Computed values

crystal & space group & case & theory & remark & result & observed \\
\hline
triclinic Al1 Li1 Mo2 O8 & P$\bar{1}$ & - & DFT-HSE06 & - & lattice parameter a 6.627 Å; cell length b 6.993 Å; c 7.302 Å & - \\
tetragonal Cd1 S4 Se1 Zn4 & I$\bar{4}$m2 & - & DFT-HSE06 & - & lattice parameter a 3.931 Å; c 27.98 Å; crystal density 4.464 g cm⁻³; nearest-neighbor distance averaged over all atoms 2.389 Å; shortest nearest-neighbor distance 2.362 Å & - \\
ilmenite CdSnO$_{3}$ & R$\bar{3}$ & Bi$_{Sn}$ defect, 1 in every 8 substituted & DFT-r2SCAN & - & lattice parameter a 5.519 Å; c 15.02 Å; mean distance between the dopant and its 6 nearest neighbours 2.225 Å; ΔV$_{atom}$/V$_{atom}$ 1.562 % & - \\
tetragonal Hf2 Sn1 & I4/mcm & As$_{Sn}$ defect, 1 in every 8 substituted & DFT-r2SCAN & - & lattice parameter a 6.816 Å; c 5.580 Å; mean distance between the dopant and its 10 nearest neighbours 2.850 Å; ΔV$_{atom}$/V$_{atom}$ -1.724 % & - \\
BaCuZn2 & R-3m & - & DFT-r2SCAN & - & lattice parameter a 4.297 Å; c 17.58 Å; crystal density 5.877 g cm⁻³; nearest-neighbor distance averaged over all atoms 2.718 Å; shortest nearest-neighbor distance 2.513 Å & - \\
As1 Sn1 & - & film, in (100) orientation,, approximately 8 Å thick & DFT-PBEsol & - & lattice parameter a 3.965 Å; cell length b 6.137 Å; nearest-neighbor distance averaged over all atoms 2.695 Å; distance between the outermost atomic planes 5.843 Å & - \\
tetragonal Ge1 S2 & P4$_{2}$/nmc & I$_{S}$ defect, 1 in every 16 substituted & r2SCAN+D3(BJ) & - & lattice parameter a 3.523 Å; c 11.35 Å; mean distance between the dopant and its 2 nearest neighbours 2.709 Å; ΔV$_{atom}$/V$_{atom}$ 5.878 % & - \\
rhombohedral Bi1 Ca2 O6 Ta1 & R$\bar{3}$ & Sn$_{Bi}$ defect, 1 in every 4 substituted & DFT-r2SCAN & - & lattice parameter a 5.836 Å; c 14.09 Å; mean distance between the dopant and its 6 nearest neighbours 2.260 Å; ΔV$_{atom}$/V$_{atom}$ -1.545 % & - \\
tetragonal Al7 Cu1 & P4/mmm & - & DFT-r2SCAN & - & lattice parameter a 3.943 Å; c 7.865 Å & - \\
trigonal Ca2 Si3 Zn6 & P31m & - & DFT-r2SCAN & - & lattice parameter a 7.455 Å; c 4.107 Å & - \\
tetragonal Hf1 Mn2 Pt9 & P4/mmm & Ag$_{Pt}$ defect (site 4 of 4), 11.1% Ag doping & DFT-r2SCAN & - & lattice parameter a 3.951 Å; c 11.94 Å; mean distance between the dopant and its 12 nearest neighbours 2.830 Å; ΔV$_{atom}$/V$_{atom}$ 1.175 % & - \\
Ruddlesden-Popper Sr2TiO4 & I4/mmm & Ce substituting for Ti, 1 in 5 & DFT-PBEsol & - & lattice parameter a 3.972 Å; c 12.53 Å; mean distance between the dopant and its 6 nearest neighbours 2.161 Å; ΔV$_{atom}$/V$_{atom}$ 5.564 % & - \\
UFe8Al4 & I4/mmm & Co substituting for Fe (site 2 of 2), 12.5% Co & DFT-PBEsol & doubtful & lattice parameter a 8.383 Å; c 4.688 Å; mean distance between the dopant and its 10 nearest neighbours 2.537 Å & - \\
monoclinic In2 Li2 S6 Si1 & Cc & - & DFT-HSE06 & - & lattice parameter a 12.18 Å; cell length b 7.096 Å; c 12.15 Å & a = 12.074, b = 7.022, c = 12.08 Å (single crystal, 296 K, single-crystal diffraction, on the paper's own axes) \\
MnNiSTe & R3m & - & r2SCAN+rVV10 & - & lattice parameter a 3.900 Å; c 18.62 Å & - \\
CdZn4SeTe4 & Imm2 & - & DFT-HSE06 & - & lattice parameter a 4.348 Å; cell length b 21.64 Å; c 6.152 Å; crystal density 5.526 g cm⁻³; nearest-neighbor distance averaged over all atoms 2.605 Å; shortest nearest-neighbor distance 2.480 Å & - \\
tetragonal Ca2 N2 Ni1 & I4/mmm & Pd$_{Ni}$ defect, 1 in every 6 substituted & DFT-r2SCAN & - & lattice parameter a 3.558 Å; c 12.16 Å; mean distance between the dopant and its 2 nearest neighbours 1.917 Å; ΔV$_{atom}$/V$_{atom}$ 0.744 % & - \\
β-MgMoO$_{4}$ & - & Pd$_{Mg}$ defect (site 1 of 2), 1 in every 4 substituted & DFT-r2SCAN & - & lattice parameter a 10.28 Å; cell length b 9.437 Å; c 7.094 Å; mean distance between the dopant and its 6 nearest neighbours 2.176 Å; ΔV$_{atom}$/V$_{atom}$ 2.696 % & - \\
rhombohedral Ge1 P1 & R3m & - & r2SCAN+D3(BJ) & - & lattice parameter a 3.614 Å; c 23.09 Å; crystal density 3.953 g cm⁻³; nearest-neighbor distance averaged over all atoms 2.334 Å; average layer spacing d$_{avg}$ 7.697 Å & Ge1 P1 (tetragonal high-pressure phase (distorted NaCl), quenched, I4mm): density 4.9 g/cm³ (X-ray density) \\
hexagonal C1 Ga1 V2 & P6$_{3}$/mmc & Se$_{C}$ defect, 1 in every 8 substituted & DFT-r2SCAN & - & lattice parameter a 2.977 Å; c 12.85 Å; mean distance between the dopant and its 6 nearest neighbours 2.271 Å; ΔV$_{atom}$/V$_{atom}$ 4.641 % & - \\
orthorhombic Cd1 Hg4 S1 Se4 & F222 & In$_{Hg}$ defect (next to 4 Se), 1 in every 12 substituted & DFT-r2SCAN & - & lattice parameter a 6.142 Å; cell length b 6.158 Å; c 30.63 Å; mean distance between the dopant and its 4 nearest neighbours 2.625 Å; ΔV$_{atom}$/V$_{atom}$ 0.981 % & - \\
monoclinic As1 B2 P1 & Cm & biaxially strained by +1.2% in the (10$\bar{1}$0) plane ({211} in cubic notation) & DFT-PBEsol & - & lattice parameter a 5.675 Å; cell length b 3.327 Å; c 5.751 Å & - \\
Cr3Si & Pm-3n & Pd substituting for Si, 1 in 8 & DFT-r2SCAN & - & lattice parameter a 4.498 Å; mean distance between the dopant and its 12 nearest neighbours 2.565 Å; ΔV$_{atom}$/V$_{atom}$ 1.231 % & - \\
PdTe2 & P-3m1 & Cd substituting for Pd, 16.7% Cd & DFT-r2SCAN & - & lattice parameter a 4.121 Å; c 5.295 Å; mean distance between the dopant and its 6 nearest neighbours 2.944 Å; ΔV$_{atom}$/V$_{atom}$ 3.368 % & - \\
CuMoO$_{4}$-III & - & Cd$_{Cu}$ defect, 1 in every 4 substituted & DFT-r2SCAN & not the ground state & lattice parameter a 4.864 Å; cell length b 4.896 Å; c 5.939 Å; mean distance between the dopant and its 4 nearest neighbours 2.187 Å; ΔV$_{atom}$/V$_{atom}$ 4.233 % & - \\
monoclinic Au1 Cd3 Se12 Te6 Zn14 & Cm & - & DFT-r2SCAN & - & lattice parameter a 15.59 Å; cell length b 12.30 Å; c 9.986 Å & - \\
trigonal Al3 Cu2 & P$\bar{3}$m1 & Pb$_{Cu}$ defect, 1 in every 12 substituted & DFT-r2SCAN & - & lattice parameter a 4.127 Å; c 5.241 Å; mean distance between the dopant and its 11 nearest neighbours 3.003 Å; ΔV$_{atom}$/V$_{atom}$ 6.284 % & - \\
KCrO2 & C2/m & - & DFT-r2SCAN & - & lattice parameter a 5.258 Å; cell length b 3.060 Å; c 6.226 Å & - \\
tetragonal Co4 Fe6 Ni1 Pd1 & P4mm & Mn$_{Co}$ defect (next to 5 Co and 8 Fe), 12.5% Mn doping & DFT-PBEsol & - & lattice parameter a 2.746 Å; c 18.08 Å; mean distance between the dopant and its 13 nearest neighbours 2.551 Å; ΔV$_{atom}$/V$_{atom}$ -0.040 % & - \\
tetragonal Be1 P2 & P4$_{1}$2$_{1}$2 & Sc$_{Be}$ defect, 1 in every 16 substituted & DFT-r2SCAN & - & lattice parameter a 4.822 Å; c 17.21 Å; mean distance between the dopant and its 4 nearest neighbours 2.564 Å; ΔV$_{atom}$/V$_{atom}$ 1.570 % & - \\
CdI2-type HfS$_{2}$ & - & Er$_{Hf}$ defect, 1 in every 9 substituted & rVV10 & - & lattice parameter a 3.707 Å; c 5.755 Å; mean distance between the dopant and its 6 nearest neighbours 2.690 Å; ΔV$_{atom}$/V$_{atom}$ 0.414 % & - \\
MgScIr4Ga2 & P4/mmm & Sn substituting for Ga (site 2 of 2), 25% Sn & DFT-r2SCAN & - & lattice parameter a 4.386 Å; c 6.191 Å; mean distance between the dopant and its 8 nearest neighbours 2.748 Å; ΔV$_{atom}$/V$_{atom}$ 2.562 % & - \\